Crystal	Symmetry	Case	Theory	Remark	Result	measured
Zr2Ga	No. 140	(1 0 0) face, 13.2-Å-thick slab	r²SCAN	-	vacuum work function 3.07 eV	-
rock-salt ZrN	Fm-3m	O substituting for N, 1 in 16	PBEsol	-	lattice constant a 4.553 angstrom; average distance from the dopant site to its 6 nearest neighbors 2.360 angstrom; relative change in volume per atom 0.122 %	-
LiC6	P6/mmm	under -3% of biaxial strain in the (0001) plane	PBE	doubtful	average DOS within approximately ±0.4 eV of the Fermi level 0.167 states/eV per atom	-
Ni2Cu5	C2/m	-	PBEsol	-	average DOS within approximately ±0.2 eV of the Fermi level 0.520 states/eV per atom	-
4H-SiC	P63mc	(10-10) surface, 10.7 Å film, hydrogen-capped	LDA	-	electron affinity χ 2.59 eV	-
RuCuAl4	P4/mmm	Zn substituting for Al, 6.25% Zn	optB88-vdW	-	average DOS within approximately ±0.4 eV of the Fermi level 0.369 states/eV per atom	-
zincblende GaP	No. 216	(1 1 0) face, 11.5-Å-thick slab	r²SCAN	-	IP 5.60 eV	ionisation energy = 5.95 eV ((110) face)
InGaSSe	No. 156	-	HSE06@PBE	-	calculated E_g (direct) 1.360 eV	-
InSb3Te6	Cm	sheet, 2 layers	PBE+D3(BJ)	-	cleavage energy 0.48 J m⁻²	-
Th2Cu	No. 140	-	PET-OMat-S (machine-learned potential)	-	Hill shear modulus 17.66 GPa; Young's modulus (Voigt–Reuss–Hill average) 48.60 GPa; elastic modulus C11 85.97 GPa; elastic modulus C12 67.07 GPa; elastic modulus C13 50.23 GPa; elastic modulus C33 83.94 GPa	-
Th3Si2	No. 127	(1 0 1) face, 5.4-Å-thick slab	PBEsol	-	surface energy per unit area 1.70 J m⁻²	-
FeCoNi	No. 107	-	PBEsol	-	compression modulus 210 GPa	FeCoNi (alloy, Fm-3m): bulk modulus = 177 GPa (from single-crystal sound velocities)
SnSiO4	No. 3	neutral tin-site vacancy (VSn) (site 1 of 2), relative to the pure elements, supercell of 36 atoms	PBEsol	-	ΔE_f 8.32 eV	-
Ga2AlPAs2	No. 156	(11-20) face, 4.0-Å-thick slab	HSE06@PBE	-	electron affinity χ 3.38 eV	-
W3MoS8	Cm	sheet, 2 layers	PBE+D3(BJ)	-	reciprocal of the direction-averaged inverse hole effective mass 0.910 m_0	-
AlN	Fm-3m	(001) surface, 8.1 Å film	PBE	-	electron affinity χ 1.25 eV	AlN (P63mc): electron affinity = 1.9 eV
ThFePb	No. 189	-	PBEsol	-	average volume per atom 21.4 A^3/atom	-
SrPd2Ge2	No. 139	-	r²SCAN	-	average DOS within approximately ±0.2 eV of the Fermi level 0.524 states/eV per atom	-
Zr3NbN4	No. 221	-	PBEsol	-	calculated VBM–CBM gap 0.00 eV	-
MgZn4O5	R3m	neutral O vacancy (site 3 of 5), 30-atom cell	PBEsol	-	mean outward relaxation of the nearest neighbours around the defect -0.127 angstrom; max. displacement of host atoms 0.178 angstrom	-
Zn3SSe2	P3m1	neutral Se-on-S antisite, 24-atom cell	HSE06@PBE	-	calculated largest eigenvalue gap in the neighborhood of the Fermi level 2.300 eV; calculated highest occupied to lowest unoccupied eigenvalue gap 2.300 eV	-
La4Y2O9	No. 12	(0 0 1) face, 8.8-Å-thick slab	r²SCAN	-	calculated VBM–CBM gap 3.98 eV	-
InAlN2	No. 156	neutral nitrogen interstitial (N_i), relative to the pure elements, supercell of 36 atoms	PBE+D3	doubtful: it includes the strain energy of another functional's geometry	ΔE_f 2.95 eV	-
Ta3NbC4	No. 65	-	r²SCAN	-	average DOS within approximately ±0.4 eV of the Fermi level 0.305 states/eV per atom	-